Simulation summary

Task: estimate the DFT (PBEsol) result for Ta$_{5}$VRhNi intermetallic [Pmm2, no. 25].
Answer: density of states N(E) averaged over approximately E$_{F}$ ± 0.2 eV 0.770 states/eV per atom

Task: estimate the SevenNet-l3i5 (machine-learned potential) result for Sc2Ti2PSb [I4mm] (remark: without LO-TO splitting).
Answer: highest phonon wavenumber at q = 0 (without LO–TO splitting) 289 1/cm

Task: estimate the DFT (r2SCAN) result for NaGaBi [C2/m].
Answer: density of states N(E) averaged over approximately E$_{F}$ ± 0.2 eV 0.065 states/eV per atom

Task: estimate the DFT (r2SCAN) result for LuV$_{2}$ intermetallic [P6/mmm, no. 191].
Answer: Debye temperature Θ$_{D}$ from the average sound velocity 301.6 K

Task: estimate the OFR2 result for C8H6Te2 [P21/c] (at 0.5 GPa).
Answer: calculated bandgap energy 2.04 eV

Q: What does DFT (r2SCAN) give for ordered Al$_{0.5}$In$_{0.5}$ [Fdd2, no. 43]?
A: The density of states N(E) averaged over approximately E$_{F}$ ± 0.4 eV is 0.433 states/eV per atom.

Q: What does DFT (PBEsol) give for francium nickel hydride (Fr$_{2}$NiH$_{4}$) [I4/mmm, no. 139]?
A: The m$_{e}$* is 0.50 mₑ.

Q: What does hybrid DFT (HSE06) give for Mg6MnAs2 [P-62m] (+1.5% uniaxial strain along [0001])?
A: The calculated bandgap energy is 0.00 eV.

Q: What does DFT (r2SCAN) give for Hf$_{2}$ZrGeO$_{8}$ [C2/m, no. 12]?
A: The mass density is 7.665 g/cm³, the average nearest-neighbor distance ⟨d$_{NN}$⟩ is 1.974 angstrom, the a is 9.368 angstrom, the b lattice parameter is 6.316 angstrom, the lattice parameter c is 4.751 angstrom and the conventional-cell β is 90.03 deg.

Task: estimate the DFT (PBEsol) result for Sb4N6Se [Pnnm] (remark: doubtful: it relaxed to a cell whose proportions differ from the given one's by over 8%).
Answer: polycrystalline transverse sound velocity 1.510 km/s and Debye temperature Θ$_{D}$ from the average sound velocity 183.2 K

Task: estimate the DFT-LDA result for C$_{6}$H$_{16}$O$_{14}$ [P$\bar{1}$, no. 2] (at 2 GPa).
Answer: calculated bandgap energy 5.03 eV

Task: estimate the hybrid DFT (HSE06) result for Mg6SSeTe4 [P3m1] (under +3.38% shear between [0001] and [11-20]).
Answer: m$_{e}$* 0.25 mₑ

Experiment gives LuNi5 (P6/mmm) a volume of 13.39 Å³/atom (diffraction).
Q: What does PET-OMat-S (machine-learned potential) give for LuNi5 [P6/mmm]?
A: The mean atomic volume is 13.2 Å^3/atom.

Task: estimate the DFT (PBEsol) result for HfNi$_{7}$ intermetallic [P$\bar{6}$m2, no. 187] (+3.6% shear strain between [1-100] and [0001]).
Answer: density of states N(E) averaged over approximately E$_{F}$ ± 0.2 eV 1.538 states/eV per atom, maximum local spin moment 0.323 Bohr magnetons, strain-induced change in total energy 2.886 meV per atom and tangential stress 2.231 GPa

In experiments on unstrained PtCoO2 (delafossite, R-3m), the highest zone-centre phonon is 728 cm⁻¹ (A1g, highest of Raman-active modes only, Raman scattering).
Task: estimate the DFT (PBEsol) result for PtCoO2 [R-3m] (-1.5% uniaxial strain along [0001]) (remark: without LO-TO splitting).
Answer: highest phonon wavenumber at q = 0 (without LO–TO splitting) 744 1/cm

Q: What does DFT (r2SCAN) give for ZnAg intermetallic [Fd$\bar{3}$m, no. 227]?
A: The density of states N(E) averaged over approximately E$_{F}$ ± 0.2 eV is 0.262 states/eV per atom.

Task: estimate the SOGGA result for SrMoPO$_{2}$ [P4/mmm, no. 123].
Answer: mean atomic volume 15.3 Å^3/atom

Task: estimate the AM05 result for titanium tantalum nitride (Ti$_{2}$Ta$_{2}$N$_{3}$) [I4/mmm, no. 139].
Answer: density of states N(E) averaged over approximately E$_{F}$ ± 0.2 eV 0.504 states/eV per atom

Q: What does DFT (r2SCAN) give for Mn$_{2}$VGa$_{3}$ intermetallic [P4/mmm, no. 123]?
A: The mean atomic volume is 13.8 Å^3/atom.

Task: estimate the r2SCAN+rVV10 result for Al$_{2}$B$_{2}$N$_{3}$As [Imm2, no. 44].
Answer: a 3.021 angstrom, b lattice parameter 12.50 angstrom, lattice parameter c 5.276 angstrom, mass density 3.209 g/cm³ and average nearest-neighbor distance ⟨d$_{NN}$⟩ 1.690 angstrom

Task: estimate the DFT (PBEsol) result for Ni3Ag2In [C2].
Answer: mean atomic volume 13.9 Å^3/atom

Q: What does PET-OMat-S (machine-learned potential) give for cesium lithium cobalt iodide (Cs$_{2}$LiCoI$_{6}$) [P$\bar{3}$m1, no. 164]?
A: The mean atomic volume is 41.4 Å^3/atom.

Task: estimate the evGW@r2SCAN result for Pb$_{4}$Sn$_{2}$S$_{3}$Te$_{3}$ [P3m1, no. 156].
Answer: calculated bandgap energy 0.46 eV

Task: estimate the optPBE-vdW result for Ag$_{5}$PdAl intermetallic [P1, no. 1].
Answer: density of states N(E) averaged over approximately E$_{F}$ ± 0.2 eV 0.313 states/eV per atom

As measured, La2GeI2 (R-3m) at ambient pressure has a volume of 37.51 Å³/atom (diffraction).
Q: What does rev-vdW-DF2 give for La$_{2}$GeI$_{2}$ [R$\bar{3}$m, no. 166] (at 8 GPa)?
A: The mean atomic volume is 31.0 Å^3/atom.

Task: estimate the hybrid DFT (HSE06) result for cesium cobalt bromide (CsCoBr$_{3}$) [P6$_{3}$/mmc, no. 194].
Answer: maximum local spin moment 2.653 Bohr magnetons

Task: estimate the rMS-RPBEl result for niobium silicide (Nb$_{4}$Si$_{3}$) [I4/mmm, no. 139].
Answer: calculated bandgap energy 0.00 eV

Task: estimate the r2SCAN+rVV10 result for CoTeBr [P3m1].
Answer: orientationally averaged effective hole mass (harmonic average) 1.614 mₑ, VRH shear modulus G 17.04 GPa, Young's modulus (Voigt–Reuss–Hill average) 43.66 GPa, elastic stiffness c11 117.1 GPa and elastic stiffness c12 35.83 GPa

Task: estimate the SCAN+rVV10 result for magnesium nickel platinum sulfide (Mg$_{4}$NiPtS$_{8}$) [C2/m, no. 12] (remark: doubtful: the average over energy may be far from the value at the Fermi level itself, and can even change the other way).
Answer: density of states N(E) averaged over approximately E$_{F}$ ± 0.4 eV 0.317 states/eV per atom

Task: estimate the DFT (PBEsol) result for iron palladium telluride (Fe$_{3}$PdTe$_{8}$) [C2/m, no. 12].
Answer: ΔH$_{f}$ -0.17 eV/atom

Q: What does PET-OMat-S (machine-learned potential) give for Ir2Co2PdAl5 [C2/m]?
A: The VRH shear modulus G is 56.44 GPa, the Young's modulus (Voigt–Reuss–Hill average) is 153.5 GPa, the ν$_{H}$ is 0.359, the polycrystalline longitudinal sound velocity is 5.238 km/s, the polycrystalline transverse sound velocity is 2.453 km/s and the Debye temperature Θ$_{D}$ from the average sound velocity is 348.2 K.

Task: estimate the DFT (r2SCAN) result for cadmium silver bismuth antimonide (Cd$_{4}$Ag$_{4}$Bi$_{3}$Sb) [I4mm, no. 107] (on the lattice of Mg4Ag4Bi3Sb).
Answer: density of states N(E) averaged over approximately E$_{F}$ ± 0.4 eV 0.309 states/eV per atom, VRH shear modulus G 10.59 GPa, Young's modulus (Voigt–Reuss–Hill average) 30.27 GPa, elastic stiffness c11 81.06 GPa, elastic stiffness c12 60.80 GPa and elastic stiffness c13 67.80 GPa